GeS2 (I-42d), Si substituting for Ge, 1 in 16 | r²SCAN | substitutional energy -1.05 eV
Sc₃PtGa₅ (P6̄2m) | HSE | electronic DOS in a window of about ±0.4 eV centered on the Fermi energy 0.189 states/eV per atom
silicon(IV) selenide (P4̄m2), two-dimensional structure, layer count 2 | HSE06+D3 | electron effective mass 0.24 m0
Fr₂NaFeCl₆ (Fm3̄m), (110) facet, 14.6-Å-thick slab | optPBE-vdW | magnetic moment 0.50 μB per atom
body-centered cubic vanadium metal, (111) facet, 7.7-Å-thick slab | HSE12 | calculated bandgap energy 0.00 eV; vs expt.: bulk V (Im-3m): band gap = 0 eV (a metal, no gap)
PtS₂Cl₂ (C2/m) | GW (G0W0@r2SCAN) | calculated bandgap energy 1.71 eV
TiNi₂Si₂ (I4/mmm), neutral interstitial C atom, 25-atom supercell, elemental reference states | DFT-LDA (remark: doubtful: it includes the strain energy of another functional's geometry) | defect formation energy 1.70 eV
ordered Mg₀.₄Cd₀.₆Te (Imm2), (100) facet, 4.6-Å-thick slab | TM | electron affinity χ 3.16 eV
MgAg₂SiTe₂S₂ (C2) | r²SCAN | polycrystalline shear modulus in the Voigt-Reuss-Hill approximation 15.26 GPa | Hill-averaged Young's modulus 41.50 GPa | formation energy referenced to the I4̄2m phases of MgAg₂SiTe₄ and MgAg₂SiS₄ 20.55 meV/atom | polycrystalline Poisson's ratio ν (Hill average) 0.360 | longitudinal wave speed cL in a polycrystal 3.850 km/s | transverse acoustic velocity vT in polycrystalline form 1.803 km/s
Zr2Ti2C3 (C2/m) | GGA-PBEsol | formation energy from the elements -0.87 eV atom⁻¹
PdCu₄Zn₅ (P4/mmm) | r2SCAN+D3(BJ) (remark: doubtful: it includes the strain energy of another functional's geometry) | formation energy from the elements -0.20 eV atom⁻¹
Hf4RuZn3 (P4/mmm) | PET-OMAD-S (machine-learned potential) | polycrystalline shear modulus in the Voigt-Reuss-Hill approximation 51.81 GPa | Hill-averaged Young's modulus 137.2 GPa | elastic tensor component C11 180.1 GPa | elastic tensor component C12 106.0 GPa | elastic tensor component C13 112.6 GPa | elastic tensor component C33 152.1 GPa
SrZnSbF (P4/nmm), neutral F monovacancy, calculated in a cell of 32 atoms | r²SCAN (remark: doubtful: the moment doesn't fit the electron count, so bands are partly filled on this k-mesh) | net spin magnetic moment per cell 0.778 μ_B | largest local magnetic moment (spin contribution) 0.024 μ_B
Co2PdNi2, (10-11) film, about 9 Å thick (on the ordered crystal's own axes), with Pt for the outermost Pd | DFT-LDA | calculated bandgap energy 0.00 eV
Co4Ga3Ge (P4/mmm), (110) surface, 4.0 Å film | HSE (remark: doubtful) | vacuum work function 4.28 eV
SrCaNiZn (R3m) | MACE-MPA-0 (machine-learned potential) | elastic tensor component C44 9.81 GPa | polycrystalline Poisson's ratio ν (Hill average) 0.292 | longitudinal wave speed cL in a polycrystal 3.461 km/s | transverse acoustic velocity vT in polycrystalline form 1.875 km/s | Debye temperature (elastic) 201.6 K